Simulation summary

We ran optB86b-vdW on CaSb3O4I3 (Cm) and found that its D_calc is 5.86 g/cm^3.
We ran DFT-r2SCAN on LaAg2 (Imma) and found that its total magnetic moment per atom is 0.00 Bohr magnetons per atom.
When NaOH (P21/c) is calculated with r2SCAN+rVV10, the low-frequency dielectric constant is 6.8.
When OsTeS (P213) is calculated with DFT-r2SCAN, the low-frequency dielectric constant is 20.7.
When TeO2 (Pmc21) is calculated with DFT-r2SCAN, the high-frequency dielectric constant ε_∞ is 4.79. In the lab, TeO2 (alpha, tetragonal paratellurite, P41212) shows an electronic permittivity of 5.38 (single crystal, along c, 300 K, FT-IR reflectance).
When Pd6CdPb (Fm-3m) is calculated with phonons alone in PBEsol, at 300 K, the electron mean free path λ (300 K) is 8.2 nm.
We ran r2SCAN+U, at 0 K, by one route on Cs2Ni(NO3)4 (P-1) and found that its P_sp is 0.0 μC cm⁻².
We ran r2SCAN with spin-orbit coupling on Li2AcSbS4 (C2) and found that its linear-in-k spin-splitting parameter of the valence band edge from r²SCAN is 0.31 eV Å and its valley splitting energy at the top of the valence band with the r2SCAN meta-GGA is 0.000 meV.
We ran r2SCAN, harmonic on LiBF4 (Cmcm) and found that its softest optical mode frequency at the Γ point (r2SCAN, negative for an unstable mode) is 107 cm^-1, its highest Γ-point phonon frequency without LO-TO splitting (r2SCAN) is 1170 cm^-1, its softest cell-doubling zone-boundary phonon in r2SCAN (imaginary frequencies given as negative) is 74 cm^-1, its wavenumber of the largest imaginary mode at the r²SCAN level (written as negative, 0 if absent) is 0 cm^-1, its maximum phonon frequency (r2SCAN) is 1210 cm^-1 and its phonon DOS centroid (r2SCAN) is 446 cm^-1.
We ran r2SCAN+U on K3NaNi2O8 (P-3m1) and found that its calculated bandgap energy is 0.92 eV.
When LuScAl2O6 (P21/m) (temperature: 300) is calculated with Boltzmann equation in PET-MAD, on a structure that the potential relaxed and DFT didn't, the relative weight of the Wigner coherence term in κ_lat at 300 K (BTE with an ML interatomic potential) is 8 %, the four-phonon scattering fraction for heat-carrying phonons at 300 K (BTE, MLIP) is 2 % and the MFP below which phonons contribute 50% of κ_lat at 300 K (ML potential, BTE) is 42.1 nm.
We ran DFT-HSE06 on RuOsGe3 (Pnc2) and found that its calculated smallest valence-to-conduction band separation at the same k-point is 1.14 eV and its calculated fundamental gap including spin–orbit effects is 1.11 eV.
We ran r2SCAN+rVV10 on Sr2Ni5Ge3 (R-3m) and found that its heat of formation is -0.44 eV per atom.
When YNiSi (P63/mmc) is calculated with r2SCAN, from the optical spectrum, the Drude plasma energy ħω_p is 5.05 eV.
When Ca4Pt3 (P4/mmm) is calculated with r2SCAN, from the optical spectrum, the Drude plasma energy ħω_p is 2.72 eV.
When (HF)2(OF2) (Cm) is calculated with the Bethe-Salpeter equation for an X-ray absorption spectrum (on r2SCAN's bands), the BSE absorption cross-section at the first O K-edge peak is 10.834 Mb.